DFT results

According to an independent-particle absorption spectrum (r2SCAN, shifted to HSE06's gap), SrHgO2 (space group R-3m) has a Δn at 589 nm of 0.359, a RI at 589 nm of 1.97 and a calculated offset of the absorption edge above Eg of 0.40 eV.
At the DFT-r2SCAN level, Y2ScRuC4 (space group Immm) shows a magnetic moment of 0.0 μB per atom.
In the lab, Ba2MgSi2O7 (C2/c) shows a linear thermal expansion coefficient of 10.3 10⁻⁶/K (303 to 1273 K, high-temperature X-ray powder diffraction). At the DFT-r2SCAN level, monoclinic Ba2MgSi2O7 shows a fully quasi-harmonic mean linear thermal expansivity at room temperature computed with r2SCAN of 9.9 ×10⁻⁶ K⁻¹ and a r²SCAN fraction of the positive part of CTE(300 K) compensated by modes with γi < 0 of 0.0 %.
According to an independent-particle absorption spectrum (r2SCAN+rVV10, shifted to HSE06's gap), LiGe2N3 (space group Imm2) has a Δn at 589 nm of 0.016, a RI at 589 nm of 2.20 and a calculated offset of the absorption edge above Eg of 0.30 eV.
At the r2SCAN, from the optical spectrum level, CaAl (space group Pm-3m) shows a plasma frequency of the conduction electrons of 5.98 eV.
At the PBEsol with the coupling to phonons level, Ti4PbC2Bi (space group P-6m2) shows a Sommerfeld coefficient of 14.42 mJ/(mol K²).
According to DFT-r2SCAN, TlPd2Se3 (space group P-3m1) has a ρ of 7.66 g/cc, an energy above the convex hull of competing phases of -47 meV per atom and an energy of cohesion of 3.43 eV per atom.
According to r2SCAN+rVV10, TaC2O4 (space group Cm) has a static dielectric constant of 32.
According to the Bethe-Salpeter equation (on r2SCAN's bands), MoO3·H2O (space group P-1) has a BSE binding energy of the lowest singlet exciton of 1.964 eV, an E(first bright exciton) − E(S1) of 963 meV, an E(first non-dark singlet) − E(S1) of 112 meV and an exciton singlet–triplet splitting of 266.0 meV.
At the DFT-HSE06 level, NbS2ICl (space group P-1) shows a calculated bandgap energy of 2.3 eV.
According to DFT-r2SCAN, BaPd2Al2 (space group I4/mmm) has an imaginary part of the interband dielectric function averaged over 800–2500 nm of 26.2, a volume-normalized absorption cross-section of a small spherical particle in water, averaged over λ = 700–1350 nm of 4.7 μm² per μm³ and a volume-normalized absorption cross-section of a small spherical particle in water, averaged over λ = 400–700 nm of 40.3 μm² per μm³.
At the r2SCAN+rVV10 level, Ba3In2As4 (space group C2/c) shows a magnetic moment of 0.0 μB per atom.
At the PBE, for the best-conducting or the mean polarisation level, Y2Zn2In (space group P4/mbm) (wavelength: 300, thickness: 10) shows a lowest plasmon resonance energy (max-conductivity or avg. polarization) of 12.34 eV.
At the a calculation of effective masses (r2SCAN on HSE06's structure, without spin-orbit coupling) level, Li5CdO3 (space group P2/c) (remark: or more) shows an electron effective mass in the heaviest direction of 50 m₀.
At the DFT-r2SCAN level, NaNbO2F2 (space group Pc) shows a magnetic moment of 0.0 μB per atom.
According to DFT-r2SCAN, Rb2Mo3O10 (space group Pnma) has a mean atomic volume of 16 Å³/atom.
According to GW (G₀W₀@r2SCAN), Li3NbO4 (space group Cmcm) (start: r²SCAN) has a calculated bandgap energy of 5.1 eV.
According to r2SCAN+rVV10, PbNiF8 (space group R-3) has a magnetic moment of 0.0 μB per atom.
At the r2SCAN+rVV10 level, Ag2SnBr6 (space group P-31m) shows a ρ of 5.43 g/cc, an energy above the convex hull of competing phases of 42 meV per atom and an energy of cohesion of 2.65 eV per atom.
According to Boltzmann equation in r2SCAN, Tl2Cu2HfS4 (space group C2/m) (temperature: 300) has an average lattice thermal conductivity at room temperature from the Boltzmann transport equation with r2SCAN of 0.87 W m⁻¹ K⁻¹.
As measured, RhI3 (C2/m) has a formation enthalpy of -40 kcal/mol, or -0.434 eV/atom (298 K). At the r2SCAN+rVV10 level, RhI3 (space group C2/m) shows an enthalpy of formation of -0.4 eV per atom.
At the PBEsol, at 300 K with vibrations level, BaPt4Sb12 (space group Im-3) shows a V(300 K) from PBEsol including phonons of 25.76 Å³/atom.
At the r2SCAN+D4 level, 3R-MoSeS (space group R3m) shows a mean atomic volume of 19 Å³/atom.
According to a calculation of masses (PBEsol's bands fitted to HSE06's, with spin-orbit coupling), BaAg2S2 (space group P-3m1) has an assured valence-band Fermi surface complexity factor Nv*K* from HSE06 of 1.6 and an assured m*_DOS,h (HSE06) of 1.05 m₀.
According to DFT-r2SCAN, Na2CaCdSb2 (space group Pmc2_1) has a magnetic moment of 0.0 μB per atom.
According to DFT-r2SCAN, TaSeS (space group P3m1) has a ρ of 7.42 g/cc, an energy above the convex hull of competing phases of 31 meV per atom, an energy of cohesion of 5.52 eV per atom and a density of states at the Fermi level of 0.54 per eV per atom.
At the DFT-r2SCAN level, GeOsS (space group Pmn21) shows a magnetic moment of 0.0 μB per atom.
According to DFT-HSE06, BaSi2As2Te2 (space group Cccm) has a calculated bandgap energy of 1.0 eV.
At the r2SCAN, averaged at 300 K level, Sr2BiTaO6 (space group Cmc2_1) shows an average effective mass of holes of 4.80 m₀.
According to PBE0, Na2LiAlF6 (space group I4_1/acd) has a calculated smallest valence-to-conduction band separation at the same k-point of 9.80 eV and a ρ of 2.67 g/cc.
According to r2SCAN+rVV10, HgZn2 (space group P6/mmm) has a mean atomic volume of 18 Å³/atom.
According to DFT-r2SCAN, BaCaTi2O6 (space group I4mm) has a ρ of 4.92 g/cc and an energy of cohesion of 6.43 eV per atom.